Calculated properties

According to GGA-PBEsol, rhombohedral Au1 Ga1 S2 in R-3m has a formation enthalpy of -0.42 eV atom⁻¹.
At the r²SCAN level, monoclinic Ca2 Cd3 Se4 Te1 in Cm shows a directionally averaged hole effective mass (harmonic mean) of 0.575 m_0 and a highest phonon frequency at q = 0 for the cell used in the calculation of 202.2 cm⁻¹.
According to r²SCAN+D3(BJ)-ATM, orthorhombic Sc2Se3 (scandium(III) selenide) in Pnma has a formation enthalpy of -1.86 eV atom⁻¹.
At the GGA-PBEsol level, BaAgAu2Ga in I-4m2 shows a lowest zone-center optical phonon frequency (negative if imaginary) of 38.30 cm⁻¹.
According to HSE, RbYS2 in P63/mmc (+2.25% biaxial strain in the (10-10) plane) has a theoretical min. direct gap of 4.024 eV, an E(ε) − E(0) of 7.637 meV per atom and a mean in-plane stress σ∥ (positive = tensile) of 1.923 GPa.
According to r²SCAN, trigonal O8 Sn1 Sr1 V2 in P-3m1 ((11-20)-plane biaxial strain: -3%) has a strain perpendicular to the (11-20) plane of 2.615 %.
According to r²SCAN+rVV10, Ge2S3Te in P3m1 has a lowest zone-center optical phonon frequency (negative if imaginary) of 25.81 cm⁻¹.
According to DFT-LDA, trigonal Al2 As1 In4 Sb5 in P3m1 has an atomic volume of 30.9 Å^3/atom.
According to r²SCAN+rVV10, Mn3Mg2STe4 in R3m (remark: not the ground state; doubtful: it includes the strain energy of another functional's geometry) has a formation enthalpy of -0.80 eV atom⁻¹.
At the r²SCAN level, tetragonal La2 Sc1 Y1 in I-4m2 shows a mass density of 5.188 g/cm³, a ⟨dNN⟩ of 3.587 Å, an a of 5.073 Å, a lattice parameter c of 10.24 Å and an average of the 12 shortest interatomic distances from the Sc site of 3.598 Å.
According to HSE, tetragonal C6 Mo1 Ti3 Zr2 in P4/mmm has an atomic volume of 11.0 Å^3/atom.
At the PET-OMat-S (machine-learned potential) level, orthorhombic Pt1 V2 Zn5 in C222 shows a VRH shear modulus G of 42.97 GPa, a polycrystalline Young's modulus (Hill) of 115.0 GPa, a Poisson's ratio (Voigt–Reuss–Hill average) of 0.338, a vL (polycrystal) of 4.437 km/s, a polycrystalline shear wave velocity of 2.194 km/s and a Debye temperature from elastic wave velocities of 300.6 K.
According to MACE-MPA-0 (machine-learned potential), monoclinic Ca3 Mo1 O6 in C2/m has an atomic volume of 13.5 Å^3/atom.
According to PET-MAD-S 1.6 (machine-learned potential), rhombohedral MgGeN2 (magnesium germanium nitride) in R3m (remark: without LO-TO splitting) has a maximum zone-center phonon frequency (no LO-TO splitting) of 854 cm⁻¹.
According to N12, MgHg4O5 in I4/m (on the lattice of MgCd4O5) has a D(E) averaged from about 0.2 eV below to about 0.2 eV above EF of 0.245 states/eV per atom.
At the GGA-PBEsol level, orthorhombic As4 B2 Ga1 In1 in Amm2 shows a Debye temperature from elastic wave velocities of 376.9 K.
At the HSE level, monoclinic Al1 Ca1 Ga1 Zn2 in C2 shows a theoretical Eg of 0.00 eV.
According to r²SCAN, cubic Cu3N (copper nitride) in Pm-3m (+3% [111] uniaxial strain, lateral dimensions fixed) has a lowest zone-center optical phonon frequency (negative if imaginary) of 86.80 cm⁻¹.
At the PET-OMAD-S (machine-learned potential) level, monoclinic Cl4 In2 Rb1 Tl1 in P2/m shows a B0 of 22 GPa.
Experimentally, Ca2CuO3 (Immm) has a highest zone-centre phonon of 670 cm⁻¹ (powder, FTIR transmission). According to HSE, orthorhombic Ca2CuO3 (dicalcium cuprate) in Immm (remark: without LO-TO splitting) has a maximum zone-center phonon frequency (no LO-TO splitting) of 649 cm⁻¹.
According to HSE, tetragonal Cu1 Ga2 Ir2 Ti2 V1 in P-4m2 has a net magnetic moment μ of 0.26 Bohr magnetons per atom.
According to rVV10, tetragonal Cu1 Fr5 O2 Po1 in P4/mmm (remark: doubtful: it includes the strain energy of another functional's geometry) has a formation enthalpy of -1.05 eV atom⁻¹.
According to r²SCAN, cubic In1 Sc7 in Fm-3m has a D(E) averaged from about 0.2 eV below to about 0.2 eV above EF of 1.119 states/eV per atom, a VRH shear modulus G of 32.99 GPa, a polycrystalline Young's modulus (Hill) of 83.29 GPa, an elastic modulus C11 of 80.32 GPa, an elastic modulus C12 of 47.45 GPa and an elastic modulus C44 of 52.43 GPa.
According to PET-OMAD-S (machine-learned potential), trigonal Mg2 O3 Sr1 in P-3m1 has an atomic volume of 11.7 Å^3/atom.